formula; space group; system; functional; result; measured
SnZr2C MAX phase; #194; -; DFT-r2SCAN; "density 7.187 g/cm³; mean distance to the nearest neighbour 2.512 Å; lattice constant a 3.379 Å; lattice constant c 14.63 Å; mean distance from the Sn site to its 12 nearest neighbours 3.241 Å"; density 7.16 g/cm³, a = 3.358 Å (powder)
ordered Sn0.25Ge0.25Si0.5O2; #160; -; DFT-PBE; volume 21 Å³ per atom; -
CdLi3; #225; +1.5% uniaxial strain parallel to [111]; SCAN; "energy relative to the unstrained cell 0.498 meV/atom; uniaxial stress, positive in tension 0.639 GPa"; -
GaSc2YN4; #139; -; SevenNet-l3i5 (machine-learned potential); volume 12 Å³ per atom; -
Al5ZnCu3Mn3; #99; +0.8% uniaxial strain parallel to [100]; DFT-PBEsol; volume 13 Å³ per atom; -
ordered Ge1.5Si1.5N4; #174; (11-20) in-plane biaxial strain of +2.4%; DFT-PBE; volume 12 Å³ per atom; -
zinc-blende GaAs; -; -; DFT-PBEsol; "density 5.288 g/cm³; mean distance to the nearest neighbour 2.453 Å; lattice constant a 5.664 Å; mean distance from the As site to its 4 nearest neighbours 2.453 Å"; density 5.31 g/cm³ (cubic, 298 K), a = 5.65 Å (zincblende, 298 K)
Sc2AsPO8; #119; (001) in-plane biaxial strain of +1.5%; DFT-r2SCAN; calculated smallest direct gap 4.900 eV; -
HfNbTi2O8; P422; -; DFT-PBE; calculated band gap 0.0 eV; -
rock-salt AgCl; Fm-3m; +1.5% uniaxial strain along [110], other dimensions held; GFN1-xTB (tight binding); calculated band gap 1.9 eV; unstrained AgCl (NaCl structure, Fm-3m): band gap 3.25 eV (indirect, at low temperature)
ordered Mg0.5Zn0.5O; #8; -; DFT-PBEsol; "lowest optical phonon at the zone centre (negative if imaginary) 99.83 cm⁻¹; mean electronic relative permittivity 3.767; long-wavelength refractive index (mean over directions) 1.941"; -
BiBa4Sb; #107; (001) in-plane biaxial strain of -1%; DFT-r2SCAN; calculated band gap 0.0 eV; -